* 1T-niobium disulfide [P-3m1], -1% uniaxial strain along [0001]: r2SCAN+D3(BJ) density of states within about 0.2 eV of the Fermi level 0.602 states/eV per atom, mean Fermi velocity 4.526 10⁵ m/s
* NbPt3S8 [P-3m1]: r2SCAN+rVV10 density of states within about 0.4 eV of the Fermi level 0.178 states/eV per atom
* Sn3GeO8 [Pmmm], +1% biaxial strain in the (010) plane, other dimensions held: r²SCAN electron effective mass 0.20 electron masses
* YbI2 [Pnnm]: MACE-MPA-0 (machine-learned potential) volume 41.3 Å³ per atom
* SrO2 (strontium peroxide) [Pnma], +1.5% biaxial strain in the (010) plane: HSE06+BSE binding energy of the lowest direct exciton 2.767 eV
* TiNb2Ru4Al [R-3m]: HSE06 elastic constant C33 427.7 GPa, elastic constant C44 145.1 GPa, Poisson's ratio (Hill average) 0.272, longitudinal speed of sound in a polycrystal 6.859 km/s, transverse speed of sound in a polycrystal 3.840 km/s, elastic Debye temperature 520.5 K
* CoPtAgCu [Pmm2]: PBEsol volume 13.6 Å³ per atom
* La2AgGa [Fm-3m]: optB86b-vdW formation energy -0.43 eV per atom
* C24H16S2 [P21/c], at 0.5 GPa: HSE06+D3 calculated smallest direct gap 2.576 eV, hole mass (harmonic mean over directions) 2.223 m_e
* Ga4B2As5Sb [P3m1]: BEEF-vdW volume 21.7 Å³ per atom
* CuAlSTe [I212121]: PET-OMat-S (machine-learned potential) lowest optical phonon at the zone centre (negative if imaginary) 51.70 cm⁻¹
* Yb2PdAuSb2 [P-4m2]: mBEEF formation energy -1.10 eV per atom
* O3-NaScO2 [R-3m]: r2SCAN+rVV10 volume 11.6 Å³ per atom; vs measured: volume 11.77 Å³/atom (diffraction)
* VPd5Te [P4/mmm], -1.5% uniaxial strain along [001]: PBEsol density of states within about 0.4 eV of the Fermi level 0.909 states/eV per atom, largest spin moment on one atom 1.592 μB, energy relative to the unstrained cell 1.199 meV/atom, uniaxial stress, positive in tension -1.369 GPa
* Ga7As6Sb [R3m], +1% biaxial strain in the (0001) plane: BEEF-vdW volume 25.5 Å³ per atom
* TaTi2Si2C5 [P3m1]: AM05 volume 12.0 Å³ per atom
* Rb3NbO4 [I-42m]: r²SCAN formation energy -2.36 eV per atom
* W5Mn3 [I4/mmm]: PBEsol (remark: doubtful) volume 13.8 Å³ per atom
* ReSTe [F-43m]: revM06 calculated band gap 1.87 eV
* Zr2CrWTa4C8 [P-1], -1.5% biaxial strain in the (001) plane: PBEsol volume 10.8 Å³ per atom
* ZnP2 [Pna21], at 10 GPa: HLE17 calculated smallest direct gap 2.501 eV; vs measured: ZnP2 (P43212) at ambient pressure: smallest direct gap 2.46 eV (at an unstated temperature)
* CdHgOTe [P-4], +1.5% biaxial strain in the (001) plane: r²SCAN lattice constant a 5.929 Å, lattice constant c 11.25 Å, density 7.671 g/cm³, mean distance to the nearest neighbour 2.394 Å, shortest distance from Cd to its first shell of neighbours 2.205 Å, longest distance from Cd to its first shell of neighbours 2.233 Å
* Fr2TiH6 [P-3m1], on the lattice of Fr2HfH6: HSE06 calculated band gap 3.02 eV
* Zr2Nb3CrN6 [P3m1]: PBEsol density 7.835 g/cm³, mean distance to the nearest neighbour 2.173 Å, lattice constant a 3.118 Å, lattice constant c 15.04 Å, mean distance from the Zr site to its 6 nearest neighbours 2.253 Å
* HfO2 [Pca21], +1.12% shear strain between [010] and [001]: HISS+SOC calculated band gap 6.92 eV; vs measured: unstrained HfO2 (amorphous): band gap 5.7 eV (electron energy loss spectroscopy)
* Pb3S2Te [C2/m], Immm order: PBEsol energy relative to the C2/c order 4.684 meV/atom
* FeGaO3 (gallium ferrite) [P63/mmc]: WC magnetic moment 0.98 μB per atom; vs measured: FeGaO3 (orthorhombic Pc2_1n, Pna21): saturation moment per atom 0.09 μB (ceramic, 5 K, vibrating sample magnetometry)
* Sr4Bi2O [I4mm]: r²SCAN calculated smallest direct gap 1.429 eV
* SrCoNi3O8 [R-3m]: PBEsol transverse speed of sound in a polycrystal 2.966 km/s, elastic Debye temperature 430.2 K
* In2GaAs3 [P-4m2]: PET-OMAD-S+D3(BJ) (machine-learned potential) volume 25.5 Å³ per atom
* CsK2TlCl4 [P2/m], +0.5% biaxial strain in the (010) plane: r²SCAN onset of strong absorption (10 per μm) 4.898 eV, reflectance at 589 nm 7.234 %, refractive index at 589 nm 1.736, extinction coefficient at 589 nm 0.000, refractive index at 193 nm 1.481, extinction coefficient at 193 nm 0.825
* CsAgAu2Se2 [C2/m], -1.6% biaxial strain in the (001) plane: r²SCAN hole mass (harmonic mean over directions) 0.480 m_e, energy relative to the unstrained cell 0.848 meV/atom, mean in-plane stress, positive in tension -0.275 GPa